Calculated properties

With rVV10, we obtain for orthorhombic C2Cl4N3P (Cmcm) (at 0.5 GPa) a mean atomic volume of 18.4 Å³ per atom.

Calculations on cubic Co2FeSi (Fm-3m) with MACE-MPA-0 (machine-learned potential) yield a mean atomic volume of 11.1 Å³ per atom.

With OFR2, we obtain for rhombohedral BaScGa2O6 (R-3) a mean atomic volume of 14.8 Å³ per atom.

With rVV10, we obtain for hexagonal Ca4PdCuZn2 (P-6m2) a mean atomic volume of 28.0 Å³ per atom.

With GGA-PBEsol, we obtain for In6S7 (P21/m) (-1.6% uniaxial strain along [010]) a mean atomic volume of 22.4 Å³ per atom. Experiment gives unstrained In6S7 (P21/m) a volume of 22.86 Å³/atom (diffraction).

Calculations on W3Se4STe (Cm) (at 2 GPa) with rev-vdW-DF2 yield a mean atomic volume of 20.2 Å³ per atom.

With r²SCAN, we obtain for In3AlAs2Sb2 (P-4m2) (+3.6% uniaxial strain along [100]) a mean atomic volume of 30.5 Å³ per atom.

Calculations on tetragonal Mg3LaSc2 (P4/mmm) with SevenNet-l3i5 (machine-learned potential) (remark: doubtful: it relaxed to a cell whose proportions differ from the given one's by over 8%) yield a mean atomic volume of 26.0 Å³ per atom.

With HISS, we obtain for tetragonal V2RhNi (P4/mmm) a mean atomic volume of 12.3 Å³ per atom.

With GGA-PBEsol, we obtain for monoclinic Sr6LiMgIn4 (C2/m) (-1% uniaxial strain along [100]) a mean atomic volume of 32.7 Å³ per atom.

With GGA-PBEsol, we obtain for YPd5S (P4/mmm) a mean atomic volume of 16.1 Å³ per atom.

Calculations on monoclinic Sr5S4Se (C2/m) with MACE-MPA-0 (machine-learned potential) yield a mean atomic volume of 28.5 Å³ per atom.

Calculations on tetragonal Ta2V2Si4As3P (I4mm) with r2SCAN+SOC yield a mean atomic volume of 14.9 Å³ per atom.

With GGA-PBEsol, we obtain for Ga3PNSb (P3m1) a mean atomic volume of 19.6 Å³ per atom.

Calculations on tetragonal SrNbPS2 (P4/mmm) with r²SCAN yield a mean atomic volume of 22.8 Å³ per atom.

Calculations on rhombohedral SrBi2TiO6 (R3) with r²SCAN yield a mean atomic volume of 14.9 Å³ per atom.

With MACE-MPA-0 (machine-learned potential), we obtain for MnRu8Pt2Pd (Amm2) (remark: not the ground state) a mean atomic volume of 14.2 Å³ per atom.

With r²SCAN, we obtain for Ta2Nb3Pt (Cmmm) a mean atomic volume of 17.4 Å³ per atom.

Calculations on rhombohedral KTmS2 (R-3m) with GGA-PBEsol yield a mean atomic volume of 24.6 Å³ per atom. Measurements on it find a volume of 24.92 Å³/atom (293 K, diffraction).

With PET-MAD-S 1.6 (machine-learned potential), we obtain for orthorhombic RuPtAl2 (Pmmm) (P4/mmm order with 33% unlike pairs) a mean atomic volume of 13.7 Å³ per atom.

With GGA-PBEsol, we obtain for chalcopyrite CdSnP2 (I-42d) (-3% biaxial strain in the (001) plane) a mean atomic volume of 24.3 Å³ per atom.

With r²SCAN, we obtain for rhombohedral Pd2Fe3Ni2 (R3m) a mean atomic volume of 12.6 Å³ per atom.

Calculations on Mn3Fe2Co2 (Fmmm) (+0.8% uniaxial strain along [001]) with r²SCAN yield a mean atomic volume of 12.8 Å³ per atom.

With PET-OMAD-S (machine-learned potential), we obtain for rhombohedral Al5N3PBi (R3m) a mean atomic volume of 15.2 Å³ per atom.